DFT results

compound & space group & method & atomic volume [Å3/atom] & expt. \\
\hline
Br2CuFTl & P4/mmm & r2SCAN & 22.1 & - \\
C6H18ClN3O7S & P31c & r2SCAN+rVV10 & 7.8 & volume 8.16 Å³/atom (300 K, diffraction) \\
Ca2PdAg & P21/m & r2SCAN & 24.9 & - \\
Dy2Mn12P7 & P-6 & r2SCAN & 14.1 & - \\
Cs2LiGeBr5 & Cmc21 & r2SCAN+rVV10 & 34.5 & - \\
Nb3Ta4W & P4/mmm & r2SCAN & 17.7 & - \\
BaSrLaWO6 & P-1 & r2SCAN+U & 15.6 & - \\
RbFe(CO3)2 & R-3 & r2SCAN+U & 13.1 & - \\
MnPd5P & P4/mmm & r2SCAN & 14.9 & - \\
La5Sn3 & I4/mcm & r2SCAN & 33.4 & - \\
AsCeSe & Pnma & r2SCAN & 25.0 & volume 24.82 Å³/atom (295 K, diffraction) \\
Mg7ZnIn12 & P-1 & r2SCAN & 24.5 & - \\
ordered Rb0.5Na0.5HgSb & P-3m1 & r2SCAN+rVV10 & 31.2 & - \\
Ti2NiN & Cmcm & r2SCAN & 11.6 & - \\
Hf2Ir3Ti & Immm & r2SCAN & 16.9 & - \\
LaSb3 & C2/m & r2SCAN+rVV10 & 29.9 & - \\
CdInLi6 & Amm2 & r2SCAN & 18.3 & - \\
BiCr2O6Sc & R3 & r2SCAN+U & 11.3 & - \\
lithium peroxide (Li2O2) & R3m & r2SCAN & 8.1 & Li2O2 (P63/mmc): volume 8.47 Å³/atom (diffraction) \\
B7Co12Sc2 & P-6 & r2SCAN & 9.4 & - \\
NiP2S6 & C2 & r2SCAN+rVV10 & 20.0 & - \\
CLa4O3 & Cmmm & r2SCAN & 18.1 & - \\
As2CaLaPt2 & P-3m1 & r2SCAN & 22.0 & - \\
CoNi2 & C2/c & r2SCAN & 10.6 & - \\